Simulation summary

Q: What does PBEsol+DMFT give for Al3CoCuPt (Pmm2, orthorhombic)?
A: The largest lasting moment of a d shell in the paramagnet is 1.547 μB, the largest instantaneous moment of a d shell is 1.813 μB and the mass enhancement of the quasiparticles is 5.125.

Q: What does HSE06 give for F6InK3 (I4/m, tetragonal)?
A: The mean electron mass is 0.58 m_e.

Task: estimate the LDA result for Ag3RhSr4 (R-3m, rhombohedral).
Answer: volume 25 Å³/atom

Q: What does HSE06 give for BeCu2Se4Sn (Ama2, orthorhombic) (remark: doubtful: it includes the strain energy of another functional's geometry)?
A: The energy of formation is -0.4 eV/atom.

Task: estimate the revTPSS result for Mg2Y3 (P4/mmm, tetragonal) (at p = 1.5 GPa).
Answer: density of states within about 0.2 eV of the Fermi level 1.308 states/eV per atom

Q: What does PET-MAD-S 1.6 (machine-learned potential) give for Ca3F18GeSn2 (R32, rhombohedral)?
A: The elastic constant C44 is 41.10 GPa, the Poisson's ratio (Hill average) is 0.276, the longitudinal speed of sound in a polycrystal is 4.218 km/s, the transverse speed of sound in a polycrystal is 2.345 km/s and the elastic Debye temperature is 318.1 K.

Task: estimate the rev-vdW-DF2 result for NbS8Sn2Zr (Pm, monoclinic).
Answer: energy of formation -0.9 eV/atom

Task: estimate the HSEsol result for C7Cl5N (Pc, monoclinic).
Answer: calculated smallest direct gap 3.986 eV

Q: What does PBEsol give for Au2CdGeS4 (Pmn21, orthorhombic) (+1.6% (100) biaxial strain, out-of-plane dimension fixed)?
A: The energy relative to the unstrained cell is 2.152 meV/atom and the mean in-plane stress, positive in tension is 1.032 GPa.

Task: estimate the PET-MAD-S 1.6 (machine-learned potential) result for CuRhSnTi (F-43m, cubic) (remark: doubtful: the cell is unstable against strain in DFT).
Answer: shear modulus (Hill average) 39.63 GPa, Young's modulus (Hill average) 109.5 GPa, elastic constant C11 184.3 GPa, elastic constant C12 138.7 GPa, elastic constant C44 57.44 GPa and Poisson's ratio (Hill average) 0.381

Task: estimate the PET-OMat-S (machine-learned potential) result for MnSe8Ti4 (C2/m, monoclinic) (remark: without LO-TO splitting).
Answer: top optical phonon 306 cm-1

Q: What does rev-vdW-DF2 give for As4CaO8Sr (Cm, monoclinic)?
A: The volume is 16 Å³/atom.

Q: What does LDA give for BaLi4As2 (R-3m)?
A: The hole mass (harmonic mean over directions) is 0.349 m_e.

Task: estimate the r²SCAN+rVV10 result for Fe3In4Mn (P4/mmm, tetragonal) (remark: doubtful: it relaxed to a cell whose proportions differ from the given one's by over 8%).
Answer: calculated band gap 0.0 eV

Q: What does r²SCAN give for Hf2Ir5Mn (Amm2, orthorhombic)?
A: The density is 18.40 g/cm³, the mean distance to the nearest neighbour is 2.714 Å, the lattice constant a is 4.517 Å, the lattice constant b is 5.711 Å, the lattice constant c is 9.606 Å and the mean distance from the Hf site to its 12 nearest neighbours is 2.816 Å.

Q: What does rev-vdW-DF2 give for ZnBr2 (zinc dibromide) (P-3m1, trigonal)?
A: The shear modulus (Hill average) is 11.18 GPa, the Young's modulus (Hill average) is 28.98 GPa, the elastic constant C11 is 63.77 GPa, the elastic constant C12 is 27.49 GPa and the elastic constant C13 is 8.55 GPa.

Task: estimate the SCAN+rVV10 result for AuBiIn2Sn (P3m1, trigonal).
Answer: volume 26 Å³/atom

Q: What does r²SCAN give for BiO9Pb2ScSn2 (Cmmm, orthorhombic)?
A: The onset of strong absorption (10 per μm) is 3.227 eV, the reflectance at 589 nm is 20.86 %, the refractive index at 589 nm is 2.682, the extinction coefficient at 589 nm is 0.000, the refractive index at 193 nm is 2.175 and the extinction coefficient at 193 nm is 1.647.

Task: estimate the PBEsol result for Gd2S3-type yttria (at p = 7.5 GPa).
Answer: volume 12 Å³/atom
In experiments on Y2O3 (Ia-3) at ambient pressure, the volume is 14.89 Å³/atom (diffraction).

Task: estimate the vdW-DF2 result for InGaP2 (P3m1).
Answer: volume 25 Å³/atom

Q: What does SevenNet-0 (machine-learned potential) give for AsPdTeV2 (P21/m, monoclinic)?
A: The lowest optical phonon at the zone centre (negative if imaginary) is 59.51 cm⁻¹.

Q: What does LDA give for CoGe2Ni3 (P4mm, tetragonal) (+0.8% biaxial strain parallel to (001))?
A: The density of states within about 0.2 eV of the Fermi level is 0.691 states/eV per atom.

Task: estimate the PBEsol result for corundum-type Ti2O3 (R-3c) (+1.5% uniaxial strain along [1-100]).
Answer: calculated band gap 0.0 eV
Measurements on unstrained Ti2O3 (corundum, R-3c) find a band gap of 0.1 eV (approximate, low-temperature insulating phase).

Task: estimate the r²SCAN result for C4N4PdZn (P42/mcm, tetragonal) (at p = 3 GPa).
Answer: calculated band gap 4.2 eV

Task: estimate the r²SCAN result for AlCu3Pt4 (I4/mmm, tetragonal) (+1% biaxial strain parallel to (001)).
Answer: lattice constant a 4.023 Å, lattice constant c 13.49 Å, density 15.18 g/cm³, mean distance to the nearest neighbour 2.614 Å, shortest distance from Cu to its first shell of neighbours 2.609 Å and longest distance from Cu to its first shell of neighbours 2.845 Å

Task: estimate the PBEsol result for CsH (cesium hydride) (Pm-3m, cubic).
Answer: hole mass (harmonic mean over directions) 0.381 m_e

Q: What does HSE06 give for MgCdZn4Se6 (P3m1)?
A: The calculated smallest direct gap is 1.988 eV and the hole mass (harmonic mean over directions) is 0.453 m_e.

Task: estimate the HSE06+D3 result for C4H12As10S8 (P-1, triclinic) (at p = 2 GPa).
Answer: calculated band gap 1.8 eV

Q: What does PET-OMat-S+D3(BJ) (machine-learned potential) give for AlGeO6Ta (P42nm, tetragonal) (+3% uniaxial strain parallel to [001])?
A: The volume is 10 Å³/atom.

Q: What does SevenNet-l3i5+D3(BJ) (machine-learned potential) give for O2Rb5RhSe (P4/mmm, tetragonal)?
A: The bulk modulus is 23 GPa.

Q: What does PBEsol give for Au4TeSeS6 (P1)?
A: The hole mass (harmonic mean over directions) is 0.832 m_e and the median energy of the optical transitions is 2.540 eV.

Q: What does r²SCAN give for Na2UO4 (sodium monouranate) (I4/mmm, tetragonal)?
A: The lowest optical phonon at the zone centre (negative if imaginary) is -47.21 cm⁻¹, the mean electronic relative permittivity is 3.568, the long-wavelength refractive index (mean over directions) is 1.889 and the birefringence (extraordinary less ordinary index) is -0.263.